## BaGa4O7 (Pmn21), Zn substituting for Ga (site 2 of 2), 1 in 16
DFT-PBEsol results
net spin magnetization integrated over the cell: 1 μB
largest local magnetic moment (spin contribution): 0.224 μB

## Ta3B2 (P4/mbm, No. 127), Cu_Ta (12-fold site), with 16.7% copper
DFT-HSE06 results
density of states within about 0.4 eV of the Fermi energy: 0.184 states/eV per atom

## Sn2TaSe6, sheet
DFT-PBEsol results
vacuum work function: 5.24 eV

## GaPd9Ta2 (P4/mmm, No. 123), neutral V_Ta, supercell size: 24 atoms, reference: pure elements
AM05 results
remark: doubtful: it includes the strain energy of another functional's geometry
E_form: 2.28 eV

## L12 Al3Ti (Pm-3m, No. 221), Fe_Ti, on 1 of 8 sublattice sites
DFT-r2SCAN results
cell length a: 3.946 angstrom
mean dopant-site bond length (CN = 12): 2.762 angstrom
volume change per atom: -0.748 %

## (100) Al3Ga2InP6 surface (C2, No. 5), 11.7 Å thick film
N12-SX results
EA: 4.02 eV

## Ag3PSe4 (P-43n, No. 218), neutral V_P, periodic cell with 32 atoms
DFT-r2SCAN results
remark: doubtful: the cell's symmetry or starting geometry may have kept it from a lower structure
average nearest-neighbor outward relaxation at the defect site: -0.101 angstrom
maximum displacement of a host atom from its unrelaxed position: 0.257 angstrom

## Zn3GeSb4 (I-42m, No. 121), neutral C_i, periodic cell with 32 atoms
r2SCAN+SOC results
density of states within about 0.4 eV of the Fermi energy: 0.315 states/eV per atom

## CoRh2SeS3 (R-3m)
DFT-r2SCAN results
volumetric mass density: 6.344 g/cm^3
average nearest-neighbour interatomic distance: 2.218 angstrom
cell length a: 6.859 angstrom
c: 16.96 angstrom
mean separation ⟨d⟩ between sulfur and its 4 closest neighbors: 2.323 angstrom
mean separation ⟨d⟩ between selenium and its 4 closest neighbors: 2.407 angstrom

## Nb7TaAs2P6 (Cm, No. 8), neutral V_P (site 1 of 6), periodic cell with 32 atoms
DFT-r2SCAN results
density of states within about 0.4 eV of the Fermi energy: 0.330 states/eV per atom

## 6H-RuBaO3 (P63/mmc, No. 194)
DFT-PBEsol results
E_form: -1.94 eV/atom

## AlGa2PAs2 (Cm, No. 8), Se_As, on 1 of 10 sublattice sites
PET-OMAD-S+D3(BJ) (machine-learned potential) results
ΔE_sub: -0.43 eV

## Ta4HfSb4 (I4/m, No. 87)
DFT-PBEsol results
mean atomic volume: 20.9 A^3/atom

## GaAs (P42/mnm, No. 136), Bi_As, on 1 of 16 sublattice sites
PBEsol+D3(BJ) results
remark: doubtful: it includes the strain energy of another functional's geometry
ΔE_sub: 0.99 eV

## ZrTaC (P2/m)
DFT (LDA) results
computed E_gap: 0.00 eV

## (010) V3Ti5C2N2 surface (Cm, No. 8), 10.2 Å thick film
DFT-PBEsol results
computed E_gap: 0.00 eV

## Ca2AgGaN (P21/m), (001) surface, 7.4 Å film
DFT-r2SCAN results
surface energy γ: 0.59 J/m²

## (101) VCs2Cl4Br2 surface (I4/mmm, No. 139), 11.9 Å thick film
DFT (LDA) results
vacuum work function: 5.40 eV

## (110) Ti3NSe surface (Cmcm, No. 63), 6.1 Å thick film
mBEEF results
density of states within about 0.2 eV of the Fermi energy: 0.555 states/eV per atom

## Al2HgSeTe3 (P1, No. 1), neutral V_Al (site 1 of 2), supercell size: 35 atoms, reference: pure elements
revTPSS results
remark: doubtful: it includes the strain energy of another functional's geometry
E_form: 2.63 eV

## Al3Ag5Sr2 (C222, No. 21), Li_Ag (site 4 of 4), on 1 of 15 sublattice sites
DFT-r2SCAN results
ΔE_sub: 0.20 eV

## (001) La3PAs2 surface (Immm, No. 71), 19.3 Å thick film
HSEsol results
computed E_gap: 0.00 eV

## fergusonite LaNbO4 (C2/c), Y substituting for La, 1 in 4
DFT (LDA) results
computed max. energy gap near E_F: 3.674 eV
computed occupied-unoccupied gap: 3.674 eV
lab value: undoped LaNbO4 (monoclinic fergusonite, C2/c): band gap = 4.35 eV (powder, UV-vis diffuse reflectance)

## Rh5CuAl4 (P4/mmm), (110) surface, 6.3 Å film
SevenNet-l3i5 (machine-learned potential) results
surface energy γ: 1.74 J/m²

## (100) SnNbZr surface (I4/mmm, No. 139), 8.0 Å thick film
rMS-RPBEl results
vacuum work function: 3.92 eV

## Sn2Rh2Cu (Pmma, No. 51), neutral V_Rh (10-fold site), supercell size: 30 atoms, reference: pure elements
DFT-HSE06 results
remark: doubtful: it includes the strain energy of another functional's geometry
E_form: 1.36 eV

## Nb8As3P5 (Cmm2, No. 35), neutral As_P (site 2 of 3), periodic cell with 32 atoms
DFT-HSE06 results
density of states within about 0.4 eV of the Fermi energy: 0.158 states/eV per atom

## (100) BiZrY surface (I4/mmm, No. 139), 4.3 Å thick film
DFT-r2SCAN results
computed E_gap: 0.00 eV

## Zr2RhNi6 (C2/m), (001) surface, 6.0 Å film
BEEF-vdW results
remark: doubtful: it includes the strain energy of another functional's geometry
surface energy γ: 2.20 J/m²

## Ag2La2O5 (C2/m, No. 12), Hg_Ag, on 1 of 8 sublattice sites
BEEF-vdW results
remark: doubtful: it includes the strain energy of another functional's geometry
ΔE_sub: 0.16 eV

## VMg2I6 (P-31m, No. 162), neutral v_I, periodic cell with 27 atoms
r2SCAN+D3(BJ) results
net spin magnetization integrated over the cell: 10 μB
largest local magnetic moment (spin contribution): 3.085 μB

## D022 Al3V, Hf_Al (site 2 of 2), on 1 of 27 sublattice sites
SevenNet-0 (machine-learned potential) results
ΔE_sub: 0.48 eV